Computed values

## cubic ZrMoZn4 (F-43m, no. 216)
r²SCAN results
length of lattice vector a: 7.103 angstrom
density: 8.315 g/cc
mean nearest-neighbour distance: 2.646 angstrom
min. Zn–1NN distance: 2.496 angstrom
d_max from Zn to its first coordination shell: 2.527 angstrom

## orthorhombic ZrCu2Ni2Ga (Imm2, no. 44), +0.5% biaxial strain parallel to (001)
r²SCAN results
length of lattice vector a: 4.775 angstrom
cell parameter along the b axis: 4.929 angstrom
lattice parameter c: 6.751 angstrom
density: 8.473 g/cc
mean nearest-neighbour distance: 2.518 angstrom
min. Ga–1NN distance: 2.769 angstrom

## rhombohedral barium metatitanate (R3m, no. 160)
r²SCAN results
length of lattice vector a: 5.677 angstrom
lattice parameter c: 6.981 angstrom
density: 5.962 g/cc
mean nearest-neighbour distance: 2.067 angstrom
min. Ba–1NN distance: 2.781 angstrom
d_max from Ba to its first coordination shell: 2.913 angstrom
lab value: a = 5.655, c = 6.955 Å (diffraction); BaTiO3 (phase not stated): density = 6.02 g/cm³ (with 0.45 wt% Fe2O3)

## orthorhombic BaZn2GaSn (Fmm2, no. 42)
r²SCAN results
remark: doubtful: the k-mesh, or the interpolation on it, may be too coarse
length of lattice vector a: 6.491 angstrom
cell parameter along the b axis: 6.531 angstrom

## trigonal AlBP2 (P3m1, no. 156), +1% axial strain in the [11-20] direction
r²SCAN results
length of lattice vector a: 3.511 angstrom
lattice parameter c: 5.981 angstrom
density: 2.578 g/cc
mean nearest-neighbour distance: 2.087 angstrom
min. Al–1NN distance: 2.262 angstrom
d_max from Al to its first coordination shell: 2.374 angstrom

## tetragonal ScAlN2 (I41/amd, no. 141), P = 12 GPa
GGA-PBEsol results
length of lattice vector a: 4.276 angstrom
lattice parameter c: 8.254 angstrom
density: 4.398 g/cc
mean nearest-neighbour distance: 2.011 angstrom
min. Al–1NN distance: 1.967 angstrom
d_max from Al to its first coordination shell: 2.140 angstrom

## tetragonal Ca4S3Se (P4/mmm, no. 123), P = 1 GPa
r²SCAN results
length of lattice vector a: 4.051 angstrom
lattice parameter c: 11.45 angstrom
density: 2.965 g/cc
mean nearest-neighbour distance: 2.831 angstrom
min. Se–1NN distance: 2.864 angstrom
d_max from Se to its first coordination shell: 2.921 angstrom

## triclinic CF5NS2 (P-1, no. 2)
r2SCAN+D3(BJ) results
length of lattice vector a: 4.756 angstrom
cell parameter along the b axis: 7.269 angstrom
lattice parameter c: 7.807 angstrom
density: 2.296 g/cc
mean nearest-neighbour distance: 1.500 angstrom
min. N–1NN distance: 1.218 angstrom
lab value: a = 4.851, b = 7.407, c = 7.946 Å (single crystal, low-temperature single-crystal X-ray diffraction, on the paper's own axes)

## tetragonal Ge2SiC (P-4m2, no. 115)
r²SCAN results
length of lattice vector a: 3.570 angstrom
lattice parameter c: 5.146 angstrom
density: 4.693 g/cc
mean nearest-neighbour distance: 2.149 angstrom
min. C–1NN distance: 2.092 angstrom
d_max from C to its first coordination shell: 2.092 angstrom

## monoclinic ZnHgO2 (C2/c, no. 15), -1.5% biaxial strain parallel to (001)
r²SCAN results
length of lattice vector a: 12.38 angstrom
cell parameter along the b axis: 3.096 angstrom
lattice parameter c: 5.775 angstrom
density: 9.452 g/cc
mean nearest-neighbour distance: 2.020 angstrom
min. Hg–1NN distance: 2.008 angstrom

## rhombohedral CdPb3S4 (R3m, no. 160), P = 0.5 GPa
r²SCAN results
length of lattice vector a: 4.134 angstrom
lattice parameter c: 51.30 angstrom
density: 5.659 g/cc
mean nearest-neighbour distance: 2.681 angstrom
average nearest-neighbor distance at the 4-coordinate Pb site: 2.863 angstrom

## orthorhombic B2NP (Pmn21, no. 31)
r²SCAN results
length of lattice vector a: 2.880 angstrom
cell parameter along the b axis: 5.064 angstrom
lattice parameter c: 4.744 angstrom
density: 3.196 g/cc
mean nearest-neighbour distance: 1.682 angstrom
min. N–1NN distance: 1.583 angstrom